Simulation summary

Ge3PbC4 (Pm) by HSE06 => average DOS within approximately ±0.2 eV of the Fermi level 0.195 states/eV per atom
Ba1 Ga3 In1 (I-4m2) by r²SCAN => minimum optical phonon frequency ω_min at the Γ point (imaginary modes negative) 50.45 cm-1
CuGaSiSe4 (I-4) by PBEsol => volume per atom 22.6 Å^3/atom
Cs2 Se3 Ti1 (Cmcm) by HSE06 => calculated bandgap 1.86 eV
Bi3PS2 (Immm) by r²SCAN => volume per atom 25.4 Å^3/atom
scheelite-type YVO4 (I41/a), -1% uniaxial strain along [001] by PBEsol => calculated bandgap 2.77 eV; vs measured: unstrained YVO4 (zircon, I41/amd): band gap 3.8 eV (single crystal, optical absorption and reflectance)
Ag1 Co1 Te4 (P2/m), at a pressure of 1 GPa by PBEsol => volume per atom 23.5 Å^3/atom
Fe2 O3 (R-3c) by PBEsol => ΔH_f -1.31 eV/atom; vs measured: formation enthalpy -824.2 kJ/mol, or -1.708 eV/atom (α, 298 K)
AlB2-type TiB2 by r2SCAN+SOC => average DOS within approximately ±0.4 eV of the Fermi level 0.135 states/eV per atom, direction-averaged Drude plasma frequency 3.702 eV, free-carrier plasma energy in the ab plane 3.793 eV, mean ρ_0 × λ over crystal directions 22.79 10⁻¹⁶ Ω m², resistivity–mean free path product in the basal plane 20.94 10⁻¹⁶ Ω m², c-axis resistivity–mean free path product 27.67 10⁻¹⁶ Ω m²
La1 Mg4 Sr1 (F-43m) by MACE-MPA-0 (machine-learned potential) => minimum optical phonon frequency ω_min at the Γ point (imaginary modes negative) 77.58 cm-1
MgZnSi2Sb3P (P1), +0.8% uniaxial strain along [001] by PBEsol => volume per atom 26.0 Å^3/atom
D019 Fe3Sn, under biaxial strain of +1.2% in the (0001) plane by r²SCAN (remark: without LO-TO splitting) => highest-frequency Γ mode without LO–TO splitting 266 cm-1
Co1 N1 Pd1 Pt2 (P4/mmm), in the CoPdNi2N lattice by LDA => calculated bandgap 0.00 eV
C1 Mo1 N1 Nb1 (P-6m2) by r²SCAN => average DOS within approximately ±0.2 eV of the Fermi level 0.318 states/eV per atom
S1 Se5 Zr3 (P3m1), at a pressure of 2 GPa by DD-RSH-CAM => calculated smallest valence-to-conduction band gap at the same k-point 1.474 eV
C1 Si5 (P3m1), under biaxial strain of +1.6% in the (0001) plane by GFN1-xTB (tight binding) (remark: without LO-TO splitting) => highest-frequency Γ mode without LO–TO splitting 639 cm-1